Relaxed structures from a DFT study of interstitial W in Y3Al5O12 (Ia-3d)

They can include metastable forms and reference structures, such as a clean host or a free molecule. Learned potentials proposed many of the starting structures, and made any amorphous part.

A periodic cell (Al40O96WY24, charge +5, atomic moments summing to 0.9 μB), relaxed in r2SCAN:
161
Lattice="0 0 -12.0104 0 12.0104 0 12.0104 0 0" pbc="T T T"
Y 9.001 4.495 -11.992
Al 6.037 6.021 -12.008
Y 3.047 7.543 -11.989
Al 8.96 7.512 -11.998
Y 8.959 10.483 -11.993
Y 3.167 1.503 -11.852
Al 3.17 4.471 -11.94
Al 11.9 6.075 -11.88
Al 11.92 11.804 -11.758
O 6.631 4.209 -11.653
O 11.429 10.104 -11.656
O 5.437 1.788 -11.616
O 0.657 7.732 -11.632
O 7.847 0.371 -11.451
O 1.72 11.703 -11.531
O 4.242 5.694 -11.394
O 10.185 6.43 -11.36
O 9.654 2.612 -10.785
O 2.436 3.393 -10.763
O 8.389 8.656 -10.79
O 3.57 9.409 -10.838
Al 6.054 3.011 -10.491
Al 0.04 8.935 -10.48
Y 6.012 9.02 -10.502
Y 11.934 2.995 -10.431
O 11.664 0.593 -10.169
O 0.367 5.414 -10.194
O 6.395 6.616 -10.225
O 5.662 11.417 -10.243
O 3.386 1.206 -9.603
O 8.648 4.778 -9.613
O 2.636 7.242 -9.625
O 9.416 10.79 -9.626
O 7.251 2.387 -9.365
O 4.806 3.613 -9.393
O 10.821 8.386 -9.357
O 1.22 9.648 -9.392
Al 4.55 0.003 -9.012
Y 7.523 0.004 -9.014
Al 3.022 3.027 -8.987
Al 9.003 3.003 -8.992
Al 1.518 6.02 -9
Y 4.533 6.031 -8.99
Al 7.515 5.999 -9.008
Y 10.494 6 -8.968
Al 3.007 9.021 -9.031
Al 9.01 9.007 -9.005
Al 10.508 11.991 -8.953
Y 1.549 0.012 -8.937
O 1.217 2.386 -8.64
O 10.796 3.61 -8.623
O 4.786 8.43 -8.643
O 7.24 9.625 -8.639
O 9.403 1.213 -8.371
O 2.647 4.805 -8.398
O 8.645 7.221 -8.398
O 3.401 10.805 -8.421
O 5.661 0.612 -7.794
O 6.387 5.4 -7.786
O 0.378 6.638 -7.8
O 11.667 11.386 -7.75
Al 0.021 3.023 -7.518
Y 6.009 3.013 -7.513
Al 6.031 9.005 -7.517
Y 12.004 9.006 -7.532
O 3.599 2.628 -7.232
O 8.414 3.372 -7.203
O 2.366 8.683 -7.22
O 9.637 9.386 -7.227
O 1.792 0.327 -6.576
O 10.223 5.618 -6.601
O 4.221 6.388 -6.631
O 7.802 11.65 -6.603
O 11.425 1.832 -6.358
O 0.618 4.256 -6.411
O 6.621 7.793 -6.376
O 5.437 10.23 -6.381
Al 11.983 0.089 -6.075
Y 3.029 4.519 -6.064
Al 12.005 6.02 -6.069
Y 3.199 10.493 -6.098
Al 6.028 0.026 -6.008
Al 3.004 1.51 -5.999
Y 8.967 1.512 -6.033
Al 8.997 4.504 -5.988
Al 6.006 6.006 -6.004
Al 3.012 7.523 -6.044
Y 8.963 7.495 -6.037
Al 9 10.502 -6.027
O 11.364 7.774 -5.702
O 6.636 1.802 -5.634
O 5.379 4.224 -5.638
O 4.241 0.401 -5.41
O 7.789 5.628 -5.378
O 1.772 6.417 -5.424
O 10.236 11.654 -5.417
O 0.582 10.291 -5.325
O 2.414 2.676 -4.804
O 3.645 8.6 -4.803
O 8.433 9.38 -4.78
O 9.622 3.363 -4.746
Y 11.934 3.179 -4.596
Al 6.004 3.015 -4.523
Al 11.863 8.868 -4.499
Y 6.03 8.998 -4.504
O 0.462 0.594 -4.213
O 11.663 5.425 -4.23
O 5.646 6.615 -4.21
O 6.345 11.414 -4.214
Al 1.14 11.028 -3.753
O 2.795 10.722 -3.696
O 8.617 1.211 -3.59
O 3.35 4.854 -3.606
O 9.414 7.205 -3.591
O 4.801 2.406 -3.38
O 7.197 3.616 -3.366
O 1.178 8.505 -3.387
O 10.765 9.593 -3.338
Y 1.542 6.169 -3.174
Al 3.132 3.1 -3.102
Y 10.294 11.846 -3.141
Y 4.483 0.01 -3.025
Al 7.437 0.011 -2.986
Al 8.9 3.019 -3.023
Al 4.526 6.03 -2.987
Y 7.508 6.001 -3.005
Al 10.516 5.972 -2.987
Al 8.958 8.949 -2.984
Al 3.114 8.99 -2.996
O 11.055 2.067 -2.669
O 1.224 3.486 -2.696
O 7.224 8.369 -2.628
O 4.825 9.607 -2.619
O 2.57 1.307 -2.443
O 9.423 4.726 -2.409
O 3.359 7.23 -2.374
O 8.561 10.78 -2.38
W 0.731 1.373 -2.282
O 0.424 11.432 -2.069
O 6.338 0.634 -1.781
O 5.627 5.392 -1.774
O 11.701 6.57 -1.784
Y 6.029 2.995 -1.488
Y 11.955 8.862 -1.47
Al 6.029 9.004 -1.491
O 2.357 9.381 -1.258
O 8.499 2.597 -1.245
O 3.614 3.338 -1.214
O 9.606 8.621 -1.212
Al 0.788 3.873 -1.065
O 1.756 5.329 -0.671
O 10.37 0.332 -0.57
O 7.801 6.357 -0.625
O 4.201 11.664 -0.629
O 0.845 2.133 -0.477
O 5.405 7.801 -0.363
O 6.625 10.231 -0.371
O 11.359 4.318 -0.266
Al 2.969 10.53 -0.066
Al 9.095 1.482 -0.012
Al 6.035 12.007 -0.008

A periodic cell (Al20O48WY12, charge +6), relaxed in r2SCAN with forces of up to 0.27 eV/Å left:
81
Lattice="6.0052 6.0052 -6.0052 6.0052 6.0052 6.0052 6.0052 -6.0052 -6.0052" pbc="T T T"
O 11.658 0.561 -10.151
Al 9.042 -2.924 -8.975
Al 10.483 -0.06 -8.976
O 13.207 2.389 -8.572
O 9.339 1.151 -8.403
Al 11.941 3.003 -7.497
O 8.359 3.456 -7.408
O 7.769 -0.366 -6.678
O 11.352 1.755 -6.4
O 6.613 -4.316 -6.34
O 12.52 4.213 -6.31
Al 8.944 -1.468 -6.005
Al 6.059 -0.064 -6.013
Al 11.854 -0.058 -5.981
Y 8.976 1.488 -5.996
Y 14.974 4.472 -5.997
Al 17.807 6.03 -5.863
O 6.589 1.768 -5.651
O 7.95 5.549 -5.597
O 10.136 -0.367 -5.377
O 13.758 6.326 -5.325
Al 9.628 4.842 -5.235
O 8.362 -2.578 -4.752
O 9.603 3.232 -4.745
Y 6.021 -3.015 -4.494
Y 11.912 2.905 -4.479
Al 6.014 3 -4.498
O 11.177 5.38 -4.414
O 6.452 -0.644 -4.235
O 12.201 0.63 -4.22
O 8.639 1.17 -3.604
O 15.36 4.756 -3.643
O 9.273 7.213 -3.609
O 7.215 3.631 -3.373
O 13.223 8.363 -3.369
O 4.768 2.376 -3.349
Y 4.724 0.044 -3.119
Al 15.058 8.81 -3.133
Al 8.958 -2.96 -2.981
Al 7.559 -0.05 -2.992
Y 10.485 -0.014 -2.988
Al 8.949 2.901 -2.969
Y 13.498 5.973 -2.978
Al 10.417 6.057 -2.932
Y 7.416 6.049 -2.831
O 4.728 -2.418 -2.68
O 13.214 3.546 -2.688
O 10.75 2.372 -2.572
O 2.525 1 -2.395
O 9.3 4.808 -2.403
O 8.639 -1.244 -2.317
O 6.397 0.56 -1.788
O 11.605 6.569 -1.801
O 5.599 5.367 -1.735
W 2.153 -0.746 -1.587
Al 12.027 2.929 -1.493
Y 6.017 3.016 -1.492
Y 11.869 8.85 -1.509
O 8.338 2.568 -1.221
O 3.543 3.36 -1.202
O 9.606 8.616 -1.224
O 4.006 -0.403 -0.821
O 10.151 0.316 -0.574
O 11.441 4.176 -0.378
O 7.821 6.313 -0.242
Y 9.102 4.379 -0.137
Al 9.157 7.457 -0.072
Al 6.112 0.046 -0.042
Al 8.939 1.452 -0.001
Y 3.053 1.698 0.153
O 5.386 1.747 0.359
O 6.59 4.211 0.388
O 11.376 10.208 0.372
O 10.253 6.291 0.639
O 9.603 2.604 1.162
O 8.416 8.294 1.344
Al 6 2.996 1.507
Al 7.889 6.566 1.867
O 8.552 4.901 2.484
O 4.767 3.574 2.642
O 6.365 5.334 4.36

A periodic cell (Al40O96WY24, charge +6), relaxed in r2SCAN:
161
Lattice="0 0 -12.0104 0 12.0104 0 12.0104 0 0" pbc="T T T"
Al 8.975 1.52 -11.972
Y 9.009 4.504 -12.001
Al 12.005 5.982 -11.992
Al 8.984 7.474 -12.005
Y 8.987 10.469 -12.001
Al 11.796 0.059 -11.866
Y 3.047 1.72 -11.865
O 5.393 1.766 -11.674
O 0.64 7.818 -11.664
O 11.414 10.243 -11.655
O 6.587 4.217 -11.647
O 2.016 11.566 -11.604
O 7.773 0.351 -11.351
O 4.2 5.676 -11.416
O 10.228 6.372 -11.417
Al 3.708 10.855 -11.265
O 9.64 2.619 -10.775
O 2.372 3.46 -10.771
O 8.392 8.632 -10.805
O 3.636 9.25 -10.777
Al 6.014 3.006 -10.513
Y 11.982 3.061 -10.465
Y 6.081 8.833 -10.511
Al 0.03 9.028 -10.511
O 5.197 11.445 -10.435
O 0.36 5.401 -10.22
O 6.371 6.591 -10.237
O 11.687 0.566 -10.147
O 3.296 1.244 -9.628
O 8.64 4.783 -9.614
O 2.609 7.201 -9.624
O 9.39 10.802 -9.623
O 7.226 2.38 -9.396
O 4.774 3.587 -9.399
O 10.815 8.418 -9.39
O 1.242 9.679 -9.395
Y 7.559 0.025 -8.979
Al 9.017 3.015 -8.999
Al 2.981 3.074 -8.984
Al 1.479 6.004 -8.997
Y 4.5 5.998 -9.012
Al 7.509 5.995 -9.007
Y 10.498 6.019 -9.001
Al 2.973 8.927 -9.009
Al 9.021 9.012 -9.011
Al 10.496 11.994 -8.955
Y 1.444 0.052 -8.858
Al 4.46 0.11 -8.941
O 7.189 9.678 -8.698
O 1.23 2.384 -8.578
O 10.804 3.614 -8.615
O 4.784 8.403 -8.641
O 9.368 1.206 -8.388
O 2.619 4.8 -8.376
O 8.624 7.238 -8.422
O 3.341 10.861 -8.42
O 5.653 0.614 -7.817
O 6.364 5.394 -7.799
O 0.363 6.612 -7.775
O 11.651 11.434 -7.733
Al 12.006 3.017 -7.468
Y 6.065 3.069 -7.516
Al 6.019 9.016 -7.535
Y 11.99 8.986 -7.498
O 2.385 8.627 -7.258
O 3.645 2.666 -7.243
O 8.394 3.37 -7.218
O 9.608 9.384 -7.235
O 10.226 5.626 -6.597
O 4.196 6.357 -6.628
O 7.799 11.64 -6.649
O 11.373 1.791 -6.366
O 6.609 7.798 -6.404
O 5.409 10.236 -6.399
O 1.847 0.373 -6.25
O 0.648 4.195 -6.316
Al 3.2 1.511 -6.085
Al 2.971 7.478 -6.053
Y 3.078 10.434 -6.136
Y 8.987 1.514 -5.993
Y 3.001 4.548 -6.022
Al 8.987 4.514 -6.004
Al 6.004 6.013 -6.013
Al 11.999 6.016 -5.999
Y 9.012 7.497 -6.011
Al 8.985 10.491 -6.013
Al 6.08 11.991 -6.039
Al 11.871 11.988 -5.967
O 6.58 1.78 -5.636
O 5.37 4.22 -5.625
O 11.404 7.805 -5.622
O 0.617 10.25 -5.612
O 4.275 0.323 -5.378
O 7.773 5.641 -5.399
O 1.78 6.375 -5.383
O 10.165 11.625 -5.373
O 3.576 8.652 -4.865
O 9.581 3.384 -4.769
O 8.391 9.368 -4.793
O 2.465 2.314 -4.65
Al 6.002 3.014 -4.506
Y 11.827 3.085 -4.489
Y 6.06 8.972 -4.543
Al 12.007 9.028 -4.497
O 0.198 0.673 -4.214
O 11.619 5.397 -4.204
O 5.614 6.634 -4.234
O 6.474 11.392 -4.244
Al 1.883 0.648 -4.122
O 8.672 1.216 -3.599
O 3.35 4.777 -3.648
O 9.365 7.229 -3.592
O 2.547 10.976 -3.529
O 7.208 3.594 -3.368
O 1.22 8.405 -3.358
O 4.766 2.39 -3.342
O 10.801 9.643 -3.346
Y 4.734 0.052 -3.141
Al 3.055 8.806 -3.149
Y 10.495 0.022 -2.99
Al 8.984 3.005 -2.968
Al 3.046 3.12 -2.967
Y 1.455 5.981 -3.01
Al 4.508 5.983 -3.033
Y 7.496 6.014 -3.009
Al 10.466 5.988 -3.001
Al 8.98 9.008 -3.017
Al 7.589 11.991 -3.011
O 1.234 3.511 -2.651
O 4.727 9.615 -2.708
O 10.765 2.393 -2.572
O 7.195 8.436 -2.633
O 2.528 1.035 -2.367
O 9.35 4.778 -2.38
O 3.363 7.183 -2.412
O 8.66 10.783 -2.354
O 6.417 0.59 -1.814
O 5.609 5.366 -1.807
O 11.609 6.581 -1.782
W 2.175 11.282 -1.587
O 0.387 11.387 -1.636
Al 0.012 2.954 -1.475
Y 6.045 3.06 -1.505
Y 11.806 8.808 -1.502
Al 5.952 9.021 -1.533
O 2.385 9.487 -1.421
O 8.354 2.619 -1.185
O 3.561 3.388 -1.197
O 9.58 8.616 -1.211
O 4.04 11.621 -0.854
O 10.171 0.374 -0.573
O 1.768 5.665 -0.64
O 7.769 6.361 -0.61
O 11.442 4.19 -0.358
O 5.377 7.783 -0.416
O 6.476 10.262 -0.355
O 0.617 1.712 -0.314
Al 6.144 0.078 -0.064
Al 2.973 4.581 0.001
Al 5.994 5.992 -0.028
Y 3.003 7.505 -0.006

A periodic cell (Al40O96WY24, charge +6), relaxed in r2SCAN:
161
Lattice="0 0 -12.0104 0 12.0104 0 12.0104 0 0" pbc="T T T"
Al 9.023 1.54 -11.939
O 5.359 1.807 -11.629
O 6.627 4.238 -11.603
O 0.607 7.805 -11.589
O 11.445 10.31 -11.556
O 7.788 0.415 -11.373
O 4.222 5.631 -11.383
O 10.219 6.444 -11.368
O 1.754 11.657 -11.389
O 2.398 3.352 -10.779
O 8.332 8.605 -10.837
O 3.588 9.385 -10.8
O 9.59 2.703 -10.679
Y 0.108 3.157 -10.728
Y 5.918 9.042 -10.554
Al 5.937 3.038 -10.521
Al 0.119 9.081 -10.519
O 0.29 5.399 -10.251
O 6.366 6.629 -10.205
O 5.656 11.418 -10.225
O 11.633 0.861 -9.996
O 3.395 1.175 -9.607
O 8.684 4.88 -9.558
O 2.663 7.2 -9.617
O 9.197 10.728 -9.642
O 7.132 2.42 -9.368
O 4.739 3.648 -9.353
O 1.298 9.614 -9.31
O 10.898 8.76 -9.231
Al 3.093 2.907 -9.056
Al 8.73 3.157 -9.076
Al 1.482 6.054 -9.148
Al 8.653 8.937 -9.111
Y 1.669 11.861 -9.076
Y 7.473 0.023 -9.044
Y 4.545 6.015 -9.027
Al 7.481 6.048 -8.983
Y 10.47 6.134 -9.043
Al 3.098 8.988 -9.015
Al 4.56 12.001 -8.99
O 4.792 8.349 -8.651
O 1.163 2.22 -8.56
O 11.083 3.466 -8.552
O 7.095 9.628 -8.633
Al 10.476 10.445 -8.574
O 2.244 4.606 -8.429
O 8.637 7.284 -8.402
O 3.459 10.763 -8.394
O 9.385 1.332 -8.349
W 11.17 1.518 -8.335
O 11.608 11.567 -7.854
O 5.647 0.636 -7.779
Al 0.764 3.772 -7.808
O 6.388 5.379 -7.792
O 0.378 6.501 -7.839
Y 5.941 3.002 -7.458
Al 5.94 8.986 -7.477
Y 0.383 8.675 -7.381
O 8.425 3.373 -7.252
O 9.644 9.587 -7.263
O 3.529 2.661 -7.225
O 2.535 8.589 -7.213
O 10.257 5.631 -6.666
O 1.776 0.293 -6.6
O 4.225 6.307 -6.648
O 7.788 11.68 -6.627
O 11.438 1.646 -6.507
O 6.614 7.781 -6.38
O 5.391 10.222 -6.353
O 0.67 4.26 -6.204
Al 2.973 1.478 -6.005
Al 9.046 4.508 -6.026
Al 6.033 5.997 -5.999
Al 3.094 7.467 -5.956
Y 8.998 7.509 -5.951
Y 3.084 10.5 -5.953
Al 5.988 12.006 -5.992
Al 11.987 5.982 -5.882
Al 8.969 10.576 -5.932
Al 0.072 11.891 -5.863
Y 8.825 1.53 -5.813
Y 3.099 4.505 -5.803
O 0.592 10.134 -5.681
O 6.589 1.802 -5.612
O 5.413 4.212 -5.609
O 11.389 7.754 -5.622
O 4.22 0.381 -5.41
O 7.832 5.643 -5.419
O 1.797 6.411 -5.392
O 10.23 11.691 -5.39
O 2.393 2.592 -4.768
O 9.648 3.366 -4.812
O 3.642 8.625 -4.765
O 8.412 9.377 -4.8
Y 0.017 2.975 -4.506
Al 6.001 3.009 -4.456
Y 6.01 9.003 -4.474
Al 11.982 8.98 -4.471
O 0.376 0.597 -4.213
O 11.626 5.399 -4.171
O 5.629 6.594 -4.224
O 6.391 11.415 -4.215
O 8.613 1.231 -3.574
O 3.37 4.789 -3.575
O 9.376 7.238 -3.609
O 2.632 10.79 -3.63
O 7.24 3.61 -3.358
O 1.203 8.399 -3.359
O 10.786 9.637 -3.374
O 4.783 2.401 -3.346
Y 4.514 0 -2.997
Al 7.487 0.006 -2.964
Y 10.489 0.014 -2.981
Al 3.001 2.979 -2.978
Al 9.012 3.025 -2.97
Y 1.496 6.014 -2.968
Al 4.512 6.014 -2.977
Y 7.497 6.008 -3.003
Al 10.495 6.026 -2.977
Al 3.004 9.01 -2.994
Al 9.007 9.021 -2.987
Al 1.519 12 -3.002
O 10.784 2.375 -2.666
O 1.206 3.599 -2.662
O 7.233 8.417 -2.625
O 4.785 9.625 -2.622
O 2.627 1.202 -2.37
O 9.375 4.8 -2.385
O 3.364 7.219 -2.379
O 8.647 10.82 -2.379
O 6.363 0.628 -1.764
O 5.638 5.397 -1.771
O 11.627 6.655 -1.77
O 0.362 11.4 -1.808
Al 11.987 3.003 -1.567
Y 6.014 3.013 -1.49
Al 6.012 9.026 -1.504
Y 12.004 9.019 -1.504
O 8.443 2.652 -1.171
O 3.592 3.373 -1.207
O 9.634 8.68 -1.203
O 2.37 9.388 -1.215
O 1.767 5.633 -0.563
O 7.793 6.375 -0.621
O 4.21 11.644 -0.59
O 10.252 0.407 -0.516
O 0.578 1.799 -0.385
O 11.379 4.245 -0.445
O 5.395 7.803 -0.374
O 6.614 10.248 -0.369
Y 3.038 1.495 -0.055
Y 3.035 7.508 -0.055
Al 0.023 12.005 -0.111
Al 6.003 0.024 -0.004
Al 3.018 4.51 -0.003
Y 8.989 4.541 -0.048
Al 6.008 6.015 -0.005
Al 11.983 6.064 -0.04
Al 8.99 7.524 -0.049
Al 2.992 10.515 -0.019
Y 8.966 10.545 -0.025

A periodic cell (Al20O48WY12, charge +6), relaxed in r2SCAN with forces of up to 0.17 eV/Å left:
81
Lattice="6.0052 6.0052 -6.0052 6.0052 6.0052 6.0052 6.0052 -6.0052 -6.0052" pbc="T T T"
O 11.628 0.569 -10.204
Al 9.231 2.767 -9.121
Al 10.546 -0.076 -8.965
Al 14.804 2.938 -8.95
O 13.155 2.294 -8.66
O 9.37 1.15 -8.356
O 8.145 3.78 -7.608
Al 12.001 2.937 -7.505
O 7.816 -0.463 -6.612
O 12.649 4.186 -6.44
O 11.446 1.736 -6.307
Al 8.929 4.566 -6.108
Al 9.058 -1.546 -5.982
Y 9.041 1.396 -5.975
Y 14.993 4.478 -5.985
Al 6.061 -0.045 -5.94
Al 5.95 5.951 -5.896
O 6.724 1.75 -5.642
O 7.778 5.717 -5.412
O 13.801 6.364 -5.366
O 10.287 -0.402 -5.34
O 9.498 3.344 -4.964
O 8.469 -2.678 -4.75
O 14.398 2.619 -4.744
Y 11.932 3.12 -4.606
Y 6.027 -3.03 -4.529
Al 6.087 2.99 -4.527
O 6.378 -0.682 -4.21
O 11.697 5.349 -4.232
O 8.597 1.19 -3.632
O 15.399 4.738 -3.575
O 9.521 7.304 -3.562
O 4.889 2.376 -3.392
O 7.243 3.647 -3.394
Al 8.95 2.987 -3.088
Al 7.493 -0.057 -3.014
Y 4.552 0.027 -2.989
Y 10.372 0.058 -2.955
Al 3.174 2.982 -3.018
Y 13.564 5.867 -2.984
Y 7.532 5.974 -3.017
Al 10.547 5.971 -3.048
O 10.771 2.355 -2.723
O 4.775 -2.475 -2.624
O 13.165 3.261 -2.635
O 9.439 4.742 -2.478
O 8.661 -1.275 -2.438
O 2.808 1.237 -2.303
Al 13.119 1.327 -2.323
O 6.408 0.586 -1.796
O 5.687 5.33 -1.75
O 11.708 6.5 -1.817
Y 6.054 2.96 -1.563
Al 11.78 3.156 -1.516
Y 11.716 8.641 -1.366
O 8.409 2.631 -1.244
O 3.688 3.373 -1.204
O 9.51 8.601 -1.233
O 4.253 -0.413 -0.613
O 10.229 0.317 -0.621
O 12.56 1.807 -0.591
O 7.792 6.309 -0.574
O 11.361 4.265 -0.318
Y 9.115 4.508 -0.154
Al 6.046 -0.058 -0.059
Y 3.142 1.495 0.048
Al 8.998 1.465 -0.038
Al 6.024 5.985 -0.043
Al 8.957 7.474 0.061
O 5.408 1.726 0.304
O 11.428 10.149 0.299
O 10.291 6.446 0.558
O 6.712 4.265 0.688
O 9.692 2.57 1.151
Al 5.946 2.835 1.439
O 8.841 4.784 2.145
O 6.583 6.423 2.053
O 7.315 2.575 2.55
O 5.283 3.891 2.758
W 7.18 4.672 2.802
O 6.486 5.66 4.255

A periodic cell (Al20O48WY12, charge +1, atomic moments summing to 0.9 μB), relaxed in r2SCAN with forces of up to 0.26 eV/Å left:
81
Lattice="6.0052 6.0052 -6.0052 6.0052 6.0052 6.0052 6.0052 -6.0052 -6.0052" pbc="T T T"
O 11.769 0.594 -10.342
Al 10.852 -0.833 -9.753
O 13.213 2.401 -8.603
W 11.186 1.305 -8.439
O 9.137 1.337 -8.297
Al 12.137 3.247 -7.439
O 8.345 3.46 -7.2
O 7.783 -0.402 -6.578
O 6.655 -4.17 -6.423
O 11.431 1.907 -6.365
O 12.687 4.347 -6.283
Y 14.929 4.507 -6.055
Al 9.044 -1.494 -6.045
Y 8.975 1.515 -6.016
Al 9.054 4.527 -6.009
O 6.624 1.764 -5.693
O 10.274 -0.344 -5.474
O 7.837 5.666 -5.456
O 13.808 6.447 -5.383
O 5.38 4.275 -5.332
O 8.45 -2.614 -4.792
O 14.347 2.579 -4.822
O 9.645 3.391 -4.792
Y 6.052 -2.95 -4.517
Al 6.089 2.858 -4.483
Y 11.986 3.049 -4.464
O 6.351 -0.588 -4.215
O 12.371 0.606 -4.18
O 11.659 5.436 -4.217
O 15.227 4.683 -3.744
O 8.656 1.185 -3.627
O 9.427 7.241 -3.599
O 4.796 2.392 -3.384
O 7.313 3.498 -3.421
O 13.152 8.49 -3.383
Y 7.607 5.933 -3.06
Y 4.495 0.019 -3.002
Al 7.503 0.007 -3.016
Y 10.489 0.002 -3.008
Al 14.945 2.949 -3.021
Al 9.052 2.981 -3.001
Al 10.554 6.022 -2.992
Y 13.57 6.007 -2.984
O 4.783 -2.46 -2.551
O 10.8 2.372 -2.625
O 13.204 3.61 -2.637
O 8.598 -1.232 -2.398
O 2.627 1.204 -2.395
O 9.445 4.78 -2.385
O 5.669 5.151 -2.172
O 6.387 0.619 -1.794
O 11.67 6.629 -1.784
Y 6.058 2.989 -1.513
Al 11.998 3.031 -1.509
Y 12.019 9.001 -1.519
O 3.592 3.368 -1.262
O 8.444 2.628 -1.214
O 9.636 8.66 -1.209
O 4.27 -0.353 -0.612
O 10.249 0.345 -0.569
O 7.764 6.368 -0.616
O 11.378 4.226 -0.38
Al 0.095 0.095 -0.091
Al 6.024 0.09 0.043
Y 3.041 1.527 -0.011
Al 9.045 1.519 0.025
Y 9.023 4.506 -0.016
Al 12.007 5.986 -0.027
Al 9.001 7.498 -0.022
Al 6.055 6.037 0.095
O 6.586 4.258 0.332
O 5.389 1.835 0.361
O 10.224 6.384 0.589
O 9.606 2.665 1.246
Al 5.963 3.066 1.479
O 8.637 4.814 2.399
O 4.772 3.666 2.634
Al 3.035 3.004 2.981
Al 8.892 3.059 3.005
Al 7.499 6 3.025
O 6.354 5.379 4.235

A periodic cell (Al20O48WY12, charge +1, atomic moments summing to 0.9 μB), relaxed in r2SCAN with forces of up to 0.50 eV/Å left:
81
Lattice="6.0052 6.0052 -6.0052 6.0052 6.0052 6.0052 6.0052 -6.0052 -6.0052" pbc="T T T"
O 11.686 0.504 -10.191
Al 9.524 2.664 -9.163
Al 10.578 -0.134 -8.987
Al 14.963 2.982 -8.95
O 13.257 2.325 -8.636
O 9.437 1.081 -8.388
Al 12.091 2.982 -7.503
O 8.194 3.336 -7.207
O 7.801 -0.394 -6.602
O 6.608 -4.226 -6.384
O 11.362 1.803 -6.438
O 12.644 4.198 -6.366
Al 9.023 -1.496 -5.987
Al 6.032 -0.059 -5.966
Al 11.973 0.046 -5.978
Y 8.968 1.489 -5.981
Al 8.936 4.472 -6.05
Y 15.001 4.452 -5.978
Al 6.04 5.979 -6.001
O 6.644 1.713 -5.547
O 10.218 -0.364 -5.373
O 7.799 5.638 -5.387
O 13.816 6.35 -5.427
O 8.446 -2.662 -4.788
O 9.564 3.358 -4.814
O 14.391 2.551 -4.693
Y 6.166 -3 -4.542
Al 6.056 2.995 -4.486
Y 11.881 3.069 -4.528
O 12.197 0.834 -4.253
O 6.397 -0.645 -4.199
O 11.627 5.398 -4.244
O 8.65 1.197 -3.567
O 15.399 4.751 -3.634
O 9.439 7.22 -3.581
O 12.837 8.081 -3.452
O 4.835 2.424 -3.352
O 7.243 3.604 -3.345
Al 7.505 -0.014 -2.984
Y 10.504 -0.035 -2.986
Y 4.501 0.056 -3.022
Al 8.995 2.988 -2.973
Al 3.067 3.06 -2.956
Y 13.504 5.912 -2.998
Y 7.544 5.981 -2.966
Al 10.515 5.957 -2.99
O 4.932 -2.408 -2.677
O 10.752 2.421 -2.59
O 13.195 3.585 -2.636
O 8.587 -1.247 -2.357
O 9.381 4.765 -2.381
O 2.738 1.399 -2.241
O 6.37 0.6 -1.788
O 5.685 5.329 -1.722
O 11.646 6.482 -1.749
Y 6.04 2.992 -1.478
Al 11.976 3.011 -1.486
Y 11.786 8.73 -1.375
O 8.384 2.633 -1.164
O 3.674 3.46 -1.199
O 9.501 8.573 -1.151
O 4.189 -0.468 -0.673
O 10.264 0.265 -0.656
O 7.758 6.302 -0.552
O 11.425 4.202 -0.328
Al 9.057 1.427 -0.065
Al 5.993 -0.044 -0.044
Y 2.984 1.468 -0.023
Y 9.063 4.478 0.068
Al 8.964 7.426 0.091
O 5.26 1.704 0.246
O 11.446 10.175 0.331
O 10.307 6.392 0.556
O 6.562 4.127 0.652
O 9.906 2.445 1.1
Al 5.612 2.828 1.488
O 8.522 5.553 2.057
O 4.67 3.616 2.728
W 7.486 3.934 2.78
Al 7.46 6.619 2.926
O 6.577 5.596 4.091
